Calculated properties

DFT-PBE run on cinnabar mercury(II) telluride finished: calculated minimum vertical band gap = 0.624 eV; vs measured: HgTe (zincblende, F-43m): band gap = 0.0 eV (298 K, zero-gap, direct)
optB88-vdW run on HfO4Sn (Cmmm, orthorhombic), +2.4% uniaxial strain along [100] finished: calculated minimum vertical band gap = 1.979 eV
r²SCANh run on BrIPb (P3m1, trigonal) finished: calculated minimum vertical band gap = 3.285 eV
PBE0@PBE run on Na3As-type trirubidium antimonide finished: calculated minimum vertical band gap = 1.421 eV; vs measured: Rb3Sb (β, Fm-3m): band gap = 1.0 eV
HSE06@PBE run on WSe2 (R3m), on the lattice of WS2 finished: calculated minimum vertical band gap = 2.160 eV; vs measured: unstrained WSe2 (2H, P63/mmc): smallest direct gap = 1.78 eV (single crystal, 117 K, A exciton series limit, n = 2 to 5, thickness above 200 nm, exciton absorption series)
DFT-HSE06 run on Pb2Se3Sn (P-3m1, trigonal) finished: calculated minimum vertical band gap = 0.538 eV; vs measured: Pb2Se3Sn (alloy, Fm-3m): band gap = 0.1 eV (film, doped, 2 K, infrared Landau-level magneto-spectroscopy)
DFT-HSE06 run on BiNaO6SnTi (R3, rhombohedral) finished: calculated minimum vertical band gap = 3.806 eV
DFT-PBEsol run on Al2GaN3 (Cmc21, orthorhombic), -0.8% biaxial strain in the (001) plane finished: calculated minimum vertical band gap = 3.339 eV; vs measured: Al2GaN3 (alloy, P63mc): band gap = 4.87 eV (film, optical transmittance and reflectance)
PBEsol+D3(BJ) run on Al5InN6 (P3m1, trigonal), at 20 GPa finished: calculated minimum vertical band gap = 1.768 eV
DFT-PBEsol run on YScInN3 (I4mm) finished: calculated minimum vertical band gap = 0.584 eV
DFT-HSE06 run on ordered InP0.5As0.5 (P-4m2, tetragonal) finished: calculated minimum vertical band gap = 0.970 eV
HSEsol run on Ba2SnTiO6 (R-3m), on the lattice of Pb2SnTiO6 finished: calculated minimum vertical band gap = 4.488 eV
DFT-HSE06 run on ordered Ge0.5Si2.5N4 (Pm, monoclinic) finished: calculated minimum vertical band gap = 5.590 eV
WC run on tetragonal PbTiO3 (P4mm), at 7.5 GPa finished: calculated minimum vertical band gap = 1.677 eV
DFT-PBEsol run on Hf3N8Si3 (R3, rhombohedral), +1.5% uniaxial strain along [1-100], other dimensions held finished: calculated minimum vertical band gap = 2.693 eV
DFT-HSE06 run on WSTe, sheet finished: calculated minimum vertical band gap = 2.055 eV
PBE0@PBE run on ferroelectric lithium metaniobate (R3c, rhombohedral), +3% biaxial strain in the (11-20) plane finished: calculated minimum vertical band gap = 5.964 eV; vs measured: unstrained LiNbO3 (R3c): smallest direct gap = 4.0 eV (single crystal, 298 K, direct transition)
HSE06@PBE run on HfPtS2Se2 (Pm, monoclinic), -3% uniaxial strain along [010] finished: calculated minimum vertical band gap = 1.069 eV
PBE0@PBE run on wolframite-type magnesium wolframate, +1.6% biaxial strain in the (100) plane finished: calculated minimum vertical band gap = 5.827 eV; vs measured: unstrained MgWO4 (wolframite, P2/c): band gap = 4.06 eV (direct, optical absorption)
DFT-PBEsol run on AlInN3Sc (P3m1, trigonal) finished: calculated minimum vertical band gap = 1.699 eV
HSE06@PBE run on tungstia (WO3) (Cmcm, orthorhombic), +2.4% biaxial strain in the (010) plane, other dimensions held finished: calculated minimum vertical band gap = 2.981 eV; vs measured: unstrained WO3 (P21/c): smallest direct gap = 3.5 eV (direct optical gap, photoelectrochemical)
HSE06@PBE run on CaMg2Sb2 (P-3m1, trigonal) finished: calculated minimum vertical band gap = 2.074 eV
DFT-PBEsol run on AlGa2N4Y (Pm, monoclinic) finished: calculated minimum vertical band gap = 1.808 eV
DFT-PBE run on LaBiAl2O6 (P-3m1) finished: calculated minimum vertical band gap = 2.523 eV
DFT-HSE06 run on Al2InNP2 (I-4m2, tetragonal) finished: calculated minimum vertical band gap = 1.007 eV
DFT-PBEsol run on ordered Ge0.5Si0.5O2 (C2/m, monoclinic), at 3 GPa finished: calculated minimum vertical band gap = 3.100 eV
HSE06@PBE run on CdMgO6Sn2 (R3, rhombohedral), +4.5% uniaxial strain along [0001], other dimensions held finished: calculated minimum vertical band gap = 3.263 eV
PW91 run on ordered In0.75Ga0.25P (Amm2, orthorhombic), at 6 GPa finished: calculated minimum vertical band gap = 0.834 eV; vs measured: In0.75Ga0.25P (P63mc): band gap = 1.6 eV (nanostructure, 10 K, photoluminescence assigned to band-to-band emission)
B3LYP run on AlN3ScY (Imm2, orthorhombic), -3% biaxial strain in the (010) plane finished: calculated minimum vertical band gap = 2.876 eV
PBE+D3(BJ) run on ordered Mg0.25Zn0.75Te (Amm2, orthorhombic), -0.75% biaxial strain in the (001) plane finished: calculated minimum vertical band gap = 1.275 eV; vs measured: unstrained Mg0.25Zn0.75Te (alloy, F-43m): band gap = 2.4 eV (UV-vis-NIR transmittance)
DFT-PBEsol run on GaIn2N4Sc (Cm, monoclinic), at 7.5 GPa finished: calculated minimum vertical band gap = 1.175 eV
PBE0@PBE run on gallium monosulfide (GaS), 2D sheet, on the lattice of GaSe finished: calculated minimum vertical band gap = 3.284 eV